Ca2CuO3 [Immm] was studied in PBE0, where its Cu spin moment equals 0.65 μ_B. Experiment gives Ca2CuO3 (Immm) an ordered moment of 0.09 μB (quasi one-dimensional corner-sharing Cu-O chain structure, single crystal, for Cu, zero-field muon spin relaxation). T′-Nd2CuO4 was studied in RPBE (remark: 4f moments left out), where its Cu spin moment equals 0.00 μ_B. As measured, it has an ordered moment of 0.46 μB (for Cu, 80 K, neutron powder diffraction). Within RPBE, Ba2Cu3O4Cl2 [I4/mmm, #139] is found to have a Cu spin moment of 0.44 μ_B. When Ba2Cu3O4Cl2 (I4/mmm) is measured, the ordered moment is 0.61 μB (for Cu, the larger of two copper sites' nearly equal moments, at 5 K, by neutron diffraction, on a powder). paramelaconite (Cu4O3) was studied in revPBE, where its Cu spin moment equals 0.43 μ_B. Experiment gives it an ordered moment of 0.46 μB (single crystal, for Cu, single-crystal neutron diffraction). Cu2O(SO4) [C2/m, #12] was studied in B3LYP, where its Cu spin moment equals 0.72 μ_B. Experimentally, it has an ordered moment of 0.86 μB (monoclinic dolerophanite, for Cu, 1.5 K, neutron powder diffraction). Within PBE, lithium copper vanadium oxide (LiCuVO4) [Imma, #74] is found to have a Cu spin moment of 0.57 μ_B. As measured, LiCuVO4 (Imma) has an ordered moment of 0.31 μB (orthorhombically distorted inverse spinel, single crystal, for Cu, elastic neutron diffraction). Ba2CuTeO6 [C2/m, #12] was studied in PBE+D3, where its Cu spin moment equals 0.54 μ_B. Within BLYP, inverse spinel CuFe2O4 [Imma, #74] is found to have a Cu spin moment of 0.46 μ_B and a Fe spin moment of 3.47 μ_B.